cubic Sn2Ir (space group Fm-3m); HSEsol; density of states within about 0.4 eV of the Fermi energy: 0.364 states/eV per atom
tetragonal Ni4Pt (space group I4/m), (110) face, film 4.0 angstroms in thickness; r2SCAN meta-GGA; workfunction: 4.28 eV
Mo3CP (space group Cmcm); DFT (PBEsol); volume per atom: 12.6 Å^3/atom
trigonal SnAgCsCl6 (space group P312), (11-20) face, film 10.2 angstroms in thickness; HSE06 hybrid DFT; electron affinity (EA): 4.56 eV
Nb4GaC2 (space group R-3m), neutral Nb vacancy (site 2 of 2), 28-atom cell, from the pure elements; r2SCAN meta-GGA; formation energy E_f: 3.27 eV
trigonal SiBiTe3 (space group P-31m), isolated sheet, 1L; r2SCAN+rVV10; theoretical lowest direct band-gap energy E_dir: 2.004 eV [measured: bulk SiBiTe3 (R-3): band gap = 0.25 eV (infrared absorption edge)]
orthorhombic Al5Ni3Ru2 (space group Cmmm), (100) face, film 4.1 angstroms in thickness; r2SCAN+rVV10; density of states within about 0.2 eV of the Fermi energy: 0.688 states/eV per atom
trigonal ordered Cd0.375Zn0.625O (space group P3m1), Ni on the Zn site (site 5 of 5), sublattice concentration 1/15; r2SCAN meta-GGA (remark: doubtful: the moment doesn't fit the electron count, so bands are partly filled on this k-mesh); net spin magnetic moment per cell: 2.125 Bohr magnetons; largest local spin magnetic moment μ_spin: 1.695 Bohr magnetons